Computed values

cubic Lu₂NiZn (space group No. 225) | DFT-r2SCAN (remark: doubtful: two programs disagree under PBEsol) | resistivity at 300 K: 21.2 μΩ cm
tetragonal KSr₃Zn₂ (space group No. 99) | DFT-PBEsol | resistivity at 300 K: 48.1 μΩ cm
tetragonal Nb₃Ru₄Ag (space group No. 139), fixed Nb₃Ru₄Cu cell | DFT-PBEsol | resistivity at 300 K: 42.0 μΩ cm
trigonal V₄Au₂CN (space group No. 164) | DFT-PBEsol | resistivity at 300 K: 20.2 μΩ cm
tetragonal Ba₂AuCu (space group No. 123) | DFT-r2SCAN | resistivity at 300 K: 28.9 μΩ cm
cubic Mg₂ScCu (space group No. 216) | DFT-PBEsol | resistivity at 300 K: 22.1 μΩ cm
SrZnAg (space group P-6m2) | DFT-r2SCAN | resistivity at 300 K: 14.7 μΩ cm
rhombohedral La₂GaSe (space group No. 166) | DFT-PBEsol | resistivity at 300 K: 74.7 μΩ cm
Ti2PdZn (space group I4/mmm) | DFT-PBEsol | resistivity at 300 K: 23.6 μΩ cm
CaTaGe (space group P4/nmm) | DFT-PBEsol | resistivity at 300 K: 35.2 μΩ cm
tetragonal ZnIn₂ (space group No. 140), fixed AgIn₂ cell | DFT-r2SCAN | resistivity at 300 K: 14.6 μΩ cm
hexagonal Sc₂SeP (space group No. 194) | DFT-r2SCAN | resistivity at 300 K: 21.1 μΩ cm
cubic W₆SiAs (space group No. 200) | DFT-PBEsol | resistivity at 300 K: 24.5 μΩ cm
L12 Ni₃Sn | DFT-PBEsol (remark: doubtful) | resistivity at 300 K: 33.1 μΩ cm [measured: Ni3Sn (P63/mmc): resistivity = 6.5 μΩ cm (single crystal, 300 K, resistivity with current along c)]
cubic PdCu₄Sn (space group No. 216) | DFT-r2SCAN | resistivity at 300 K: 20.2 μΩ cm
trigonal CuRh₂ (space group No. 164) | DFT-r2SCAN (remark: doubtful) | resistivity at 300 K: 6.9 μΩ cm
Hf4C2SbTe (space group P-6m2) | DFT-PBEsol | resistivity at 300 K: 25.2 μΩ cm
tetragonal BaAuInGe₂ (space group No. 107), fixed BaAuAlGe₂ cell | DFT-PBEsol | resistivity at 300 K: 14.3 μΩ cm
cubic Ba₃CaAu (space group No. 221) | DFT-PBEsol | resistivity at 300 K: 41.0 μΩ cm
tetragonal CaCuSi₃ (space group No. 107) | DFT-r2SCAN | resistivity at 300 K: 14.7 μΩ cm
delta′-NbN (space group No. 194), uniaxial [0001] strain of -0.8% | DFT-PBEsol | resistivity at 300 K: 13.9 μΩ cm [measured: unstrained NbN (phase not stated): resistivity = 60 μΩ cm (300 K, nitrided powder)]
Pt2AgCu (space group P4mm) | DFT-PBEsol | resistivity at 300 K: 8.7 μΩ cm
cubic MgScNiCu (space group No. 216) | DFT-PBEsol | resistivity at 300 K: 11.7 μΩ cm
Sr3InO (space group Pm-3m) | DFT-PBEsol | resistivity at 300 K: 99.5 μΩ cm